We ran DFT-HSE06 on Sc2Al2C3 in R-3m, no. 166 and found that its calculated minimum vertical gap between the valence and conduction bands is 1.34 eV.
We ran DFT-HSE06 on Zn3(BO3)2 (zinc orthoborate) in R-3c, no. 167 and found that its calculated minimum vertical gap between the valence and conduction bands is 3.90 eV, its density is 4.07 g/cm^3 and its formation energy with respect to competing phases is 92 meV per atom.
When MgGa2Se4 (magnesium gallium selenide) in C2/m, no. 12 is calculated with r2SCAN+rVV10, the calculated minimum vertical gap between the valence and conduction bands is 1.87 eV. As measured, MgGa2Se4 (defect chalcopyrite-like, tetragonal, I-4) has a band gap of 2.96 eV (powder, 300 K, UV-Vis-NIR diffuse reflectance).
We ran DFT-HSE06 on ordered WSe1.5S0.5 in Cm, no. 8 and found that its calculated minimum vertical gap between the valence and conduction bands is 1.97 eV and its calculated band gap with SOC is 1.55 eV.
When PbSbTeSeI in P321 is calculated with DFT-HSE06, the calculated minimum vertical gap between the valence and conduction bands is 1.00 eV.
When Gd3Si6N11 in P4bm is calculated with DFT-HSE06, the calculated minimum vertical gap between the valence and conduction bands is 4.15 eV.
We ran DFT-HSE06 on KNa11BiNb3O16 in P1 and found that its calculated minimum vertical gap between the valence and conduction bands is 3.82 eV.
When LaScSe3 in Pnma, no. 62 is calculated with DFT-HSE06, the calculated minimum vertical gap between the valence and conduction bands is 2.24 eV and the calculated band gap with SOC is 2.11 eV.
When Ga4Al2O9 in C2/m, no. 12 is calculated with DFT-HSE06, the calculated minimum vertical gap between the valence and conduction bands is 4.83 eV, the calculated band gap with SOC is 4.79 eV and the formation energy with respect to competing phases is 2 meV per atom.
We ran DFT-HSE06 on Rb2LiAlAs2 in Ibam and found that its calculated minimum vertical gap between the valence and conduction bands is 2.29 eV and its calculated band gap with SOC is 2.13 eV.
When SnAs (tin arsenide) in C2/m, no. 12 is calculated with DFT-HSE06, the calculated minimum vertical gap between the valence and conduction bands is 0.53 eV.
When CdSc2Te4 in Fd-3m, no. 227 is calculated with DFT-HSE06, the calculated minimum vertical gap between the valence and conduction bands is 0.52 eV and the calculated band gap with SOC is 0.20 eV.